Calculations on Sc2PbS4 (scandium lead sulfide) (Pnma) with MACE-MPA-0 (machine-learned potential) yield an atomic volume of 21.9 Å^3/atom. As measured, it has a volume of 21.40 Å³/atom (diffraction).
Calculations on CdZnW2O8 (cadmium zinc tungsten oxide) (P2) (under uniaxial strain of -3% in the [010] direction) with DFT (LDA) yield an atomic volume of 11.3 Å^3/atom.
Calculations on Sc2InN3 (scandium indium nitride) (P-3m1) with DFT-PBE yield an atomic volume of 12.0 Å^3/atom.
Calculations on BiPSTe2 (R3m) with PBE+D3(BJ) yield an atomic volume of 26.0 Å^3/atom.